DFT results

At the MACE-MPA-0 (machine-learned potential) level, KLa₂TaO₆ [P2₁/c] (remark: doubtful) shows a shear modulus (Hill average) of 44.67 GPa, a Young's modulus (Hill average) of 116.8 GPa, a Poisson's ratio (Hill average) of 0.308, a longitudinal speed of sound in a polycrystal of 5.202 km/s, a transverse speed of sound in a polycrystal of 2.742 km/s and an elastic Debye temperature of 357.8 K. According to rev-vdW-DF2, BaAl₂Te₄ [I422] has a shear modulus (Hill average) of 16.42 GPa, a Young's modulus (Hill average) of 40.83 GPa, an elastic constant C11 of 39.20 GPa, an elastic constant C12 of 18.40 GPa and an elastic constant C13 of 15.73 GPa. According to PET-OMAD-S+D3(BJ) (machine-learned potential), Bi₂Sb₂Se₃STe₂ [Cm] has a shear modulus (Hill average) of 23.87 GPa, a Young's modulus (Hill average) of 61.11 GPa, a highest zone-centre vibration of the computed cell of 224.9 cm⁻¹, an energy relative to the Pm order of -1.759 meV/atom and a Poisson's ratio (Hill average) of 0.280. According to DFT-PBE, zinc-blende AlP [F-43m] has a shear modulus (Hill average) of 46.81 GPa, a Young's modulus (Hill average) of 118.1 GPa, an elastic constant C11 of 125.4 GPa, an elastic constant C12 of 61.29 GPa and an elastic constant C44 of 60.32 GPa. At the PET-MAD-S 1.6 (machine-learned potential) level, titanium hydride (TiH₂) [Fm-3m] (same cell size and shape as ZrH₂) shows a shear modulus (Hill average) of 37.82 GPa, a Young's modulus (Hill average) of 90.35 GPa, an elastic constant C11 of 106.4 GPa, an elastic constant C12 of 20.76 GPa, an elastic constant C44 of 34.82 GPa and a Poisson's ratio (Hill average) of 0.195. According to PW91, zinc oxide (ZnO) [F-43m] has a shear modulus (Hill average) of 41.43 GPa, a Young's modulus (Hill average) of 112.2 GPa and an energy relative to the wurtzite structure of 6.85 meV/atom. As measured, ZnO (P63mc) has a shear modulus of 44.2 GPa and a Young's modulus of 129 GPa (approximate, value used for microwire). According to MACE-MPA-0 (machine-learned potential), TaAl₁₂ [Im-3] has a shear modulus (Hill average) of 38.81 GPa, a Young's modulus (Hill average) of 101.6 GPa, an elastic constant C11 of 138.1 GPa, an elastic constant C12 of 64.11 GPa and an elastic constant C44 of 40.09 GPa. According to DFT-PBEsol, InGaAsBi [R3m] (same cell size and shape as InGaAsSb) has a shear modulus (Hill average) of 22.44 GPa, a Young's modulus (Hill average) of 59.91 GPa, an elastic constant C11 of 95.90 GPa, an elastic constant C12 of 46.85 GPa, an elastic constant C13 of 39.09 GPa and an elastic constant C33 of 103.0 GPa. At the DFT-PBEsol level, scandium nitride (ScN) [F-43m] (same cell size and shape as InN) shows a shear modulus (Hill average) of 47.95 GPa, a Young's modulus (Hill average) of 124.9 GPa, an elastic constant C11 of 143.7 GPa, an elastic constant C12 of 86.65 GPa and an elastic constant C44 of 67.90 GPa. According to PET-OMat-S (machine-learned potential), Ga₃As₂Sb [P3m1] has a shear modulus (Hill average) of 32.50 GPa, a Young's modulus (Hill average) of 80.78 GPa, an elastic constant C11 of 98.83 GPa, an elastic constant C12 of 30.98 GPa, an elastic constant C13 of 25.49 GPa and an elastic constant C33 of 110.0 GPa. According to GFN1-xTB (tight binding), Sn₂Ge₃Si₃ [Cm] has a shear modulus (Hill average) of 29.72 GPa and a Young's modulus (Hill average) of 78.43 GPa. At the non-SCC DFTB (tight binding) level, 6H-SiC [P63mc] (started as P63mc) shows a shear modulus (Hill average) of 186.4 GPa, a Young's modulus (Hill average) of 425.4 GPa, an elastic constant C11 of 461.4 GPa, an elastic constant C12 of 83.73 GPa, an elastic constant C13 of 47.87 GPa and an elastic constant C33 of 495.3 GPa. In the lab, it shows a shear modulus of 183 GPa (α (mainly 6H), ceramic, pressureless sintered with B, residual graphite, density 3.163 g/cm3, ultrasonic wave speeds), a Young's modulus of 450 GPa (6H, approximate value), a C11 of 500 GPa (6H, single crystal, 298 K, mixed polytype specimen, predominantly 6H), a C12 of 92 GPa (6H, 70 to 300 K), a C13 of 50 GPa (6H, single crystal) and a C33 of 553 GPa (6-layer polytype, single crystal, 300 K). At the PET-OMat-S (machine-learned potential) level, Mg₃HgS₂Se₂ [Pmm2] shows a shear modulus (Hill average) of 17.00 GPa and a Young's modulus (Hill average) of 45.65 GPa. At the SevenNet-l3i5 (machine-learned potential) level, Mn6ZnGeC2 [P4/mmm] shows a shear modulus (Hill average) of 68.18 GPa, a Young's modulus (Hill average) of 179.2 GPa, an elastic constant C11 of 271.4 GPa, an elastic constant C12 of 90.66 GPa, an elastic constant C13 of 105.1 GPa and an elastic constant C33 of 309.1 GPa. At the DFT-r2SCAN level, rock-salt tin telluride [Fm-3m] shows a shear modulus (Hill average) of 31.10 GPa, a Young's modulus (Hill average) of 75.59 GPa, an elastic constant C11 of 127.5 GPa, an elastic constant C12 of 2.68 GPa, an elastic constant C44 of 18.72 GPa and a Poisson's ratio (Hill average) of 0.215. In experiments on it, the shear modulus is 19.7 GPa (ultrasonic pulse echo), the Young's modulus is 51.2 GPa (ultrasonic pulse echo), the C11 is 112.5 GPa (298 K), the C12 is 7.5 GPa (298 K), the C44 is 11.72 GPa (298 K) and the Poisson's ratio is 0.3 (ultrasonic pulse echo). At the MACE-MPA-0 (machine-learned potential) level, Ba₃Sn₂TiO₉ [P4/mmm] shows a shear modulus (Hill average) of 87.42 GPa, a Young's modulus (Hill average) of 217.3 GPa, an elastic constant C11 of 251.4 GPa, an elastic constant C12 of 82.65 GPa, an elastic constant C13 of 84.82 GPa and an elastic constant C33 of 260.8 GPa. According to PET-OMat-S (machine-learned potential), Pt₂Pd₂Si₃Ge [Pm] has a shear modulus (Hill average) of 59.55 GPa, a Young's modulus (Hill average) of 157.7 GPa, a Poisson's ratio (Hill average) of 0.325, a longitudinal speed of sound in a polycrystal of 4.762 km/s, a transverse speed of sound in a polycrystal of 2.427 km/s and an elastic Debye temperature of 324.0 K. At the SevenNet-l3i5 (machine-learned potential) level, InAlBi₂ [P3m1] shows a shear modulus (Hill average) of 8.69 GPa, a Young's modulus (Hill average) of 23.94 GPa, an elastic constant C11 of 44.86 GPa, an elastic constant C12 of 29.66 GPa, an elastic constant C13 of 24.28 GPa and an elastic constant C33 of 48.48 GPa. At the MACE-MPA-0 (machine-learned potential) level, Ni₄In₃Al₃ [P2/m] shows a shear modulus (Hill average) of 56.96 GPa and a Young's modulus (Hill average) of 144.6 GPa. According to PET-OMAD-S (machine-learned potential), orthorhombic calcium chloride [Pnnm] has a shear modulus (Hill average) of 12.40 GPa, a Young's modulus (Hill average) of 33.23 GPa, a Poisson's ratio (Hill average) of 0.340, a longitudinal speed of sound in a polycrystal of 4.804 km/s, a transverse speed of sound in a polycrystal of 2.363 km/s and an elastic Debye temperature of 261.2 K. At the DFT-r2SCAN level, potassium cadmium fluoride (KCdF₃) [Pm-3m] (same cell size and shape as KZnF₃) shows a shear modulus (Hill average) of 31.64 GPa, a Young's modulus (Hill average) of 89.97 GPa, an elastic constant C11 of 374.0 GPa, an elastic constant C12 of 100.3 GPa and an elastic constant C44 of 3.82 GPa. According to rSCAN, inverse perovskite Ba₃PbO [Pm-3m] (remark: doubtful) has a shear modulus (Hill average) of 26.01 GPa, a Young's modulus (Hill average) of 63.61 GPa, an elastic constant C11 of 72.46 GPa, an elastic constant C12 of 21.15 GPa, an elastic constant C44 of 26.24 GPa and a Poisson's ratio (Hill average) of 0.223. At the SevenNet-l3i5 (machine-learned potential) level, InB₃N₄ [P3m1] shows a shear modulus (Hill average) of 121.5 GPa, a Young's modulus (Hill average) of 310.0 GPa, an elastic constant C11 of 399.9 GPa, an elastic constant C12 of 107.6 GPa, an elastic constant C13 of 115.2 GPa and an elastic constant C33 of 647.3 GPa. According to DFT-PBE, InSc₃N₄ [P4/mmm] (same cell size and shape as YSc₃N₄) has a shear modulus (Hill average) of 113.2 GPa, a Young's modulus (Hill average) of 273.7 GPa, an elastic constant C11 of 326.6 GPa, an elastic constant C12 of 34.01 GPa and an elastic constant C13 of 103.1 GPa. According to PET-OMAD-S (machine-learned potential), In₂PSb [P-4m2] has a shear modulus (Hill average) of 22.97 GPa, a Young's modulus (Hill average) of 59.95 GPa, an elastic constant C11 of 90.05 GPa, an elastic constant C12 of 23.18 GPa, an elastic constant C13 of 40.53 GPa and an elastic constant C33 of 72.13 GPa. According to MACE-MPA-0 (machine-learned potential), MgSi2O4 [Imma] has a shear modulus (Hill average) of 41.03 GPa, a Young's modulus (Hill average) of 108.0 GPa, a Poisson's ratio (Hill average) of 0.317, a longitudinal speed of sound in a polycrystal of 6.983 km/s, a transverse speed of sound in a polycrystal of 3.617 km/s and an elastic Debye temperature of 543.2 K. According to PET-OMat-S+D3(BJ) (machine-learned potential), alpha-AlF3 [R-3c] has a shear modulus (Hill average) of 62.75 GPa, a Young's modulus (Hill average) of 125.0 GPa, an elastic constant C11 of 109.4 GPa, an elastic constant C12 of -40.85 GPa, an elastic constant C13 of 31.72 GPa and an elastic constant C33 of 171.6 GPa. At the MACE-MPA-0 (machine-learned potential) level, Al₈P₂Bi₃Sb₃ [P3m1] shows a shear modulus (Hill average) of 20.54 GPa, a Young's modulus (Hill average) of 54.88 GPa, an elastic constant C11 of 79.76 GPa, an elastic constant C12 of 42.59 GPa, an elastic constant C13 of 40.56 GPa and an elastic constant C33 of 95.45 GPa. At the PET-OMat-S (machine-learned potential) level, MnCo2Ga [Fm-3m] (on the lattice of MnCo2Sb) shows a shear modulus (Hill average) of 49.75 GPa, a Young's modulus (Hill average) of 121.2 GPa, an elastic constant C11 of 110.7 GPa, an elastic constant C12 of 52.20 GPa, an elastic constant C44 of 71.02 GPa and a Poisson's ratio (Hill average) of 0.218. According to DFT-PBE, lonsdaleite (C) [P63/mmc] has a shear modulus (Hill average) of 528.9 GPa, a Young's modulus (Hill average) of 1125 GPa, an elastic constant C11 of 1185 GPa, an elastic constant C12 of 90.22 GPa and an elastic constant C13 of 7.59 GPa. Measurements on C (diamond, Fd-3m) find a shear modulus of 536 GPa (isotropic-solid value) and a Young's modulus of 1200 GPa (natural diamond). At the PET-OMAD-S (machine-learned potential) level, TaNbP₂ [Imm2] shows a shear modulus (Hill average) of 106.2 GPa, a Young's modulus (Hill average) of 267.8 GPa, a Poisson's ratio (Hill average) of 0.261, a longitudinal speed of sound in a polycrystal of 6.038 km/s, a transverse speed of sound in a polycrystal of 3.435 km/s and an elastic Debye temperature of 456.1 K. At the PET-OMat-S (machine-learned potential) level, ZnGeN2 [R3m] shows a shear modulus (Hill average) of 78.08 GPa, a Young's modulus (Hill average) of 197.9 GPa, an elastic constant C11 of 265.7 GPa, an elastic constant C12 of 95.64 GPa, an elastic constant C13 of 66.72 GPa and an elastic constant C33 of 288.0 GPa.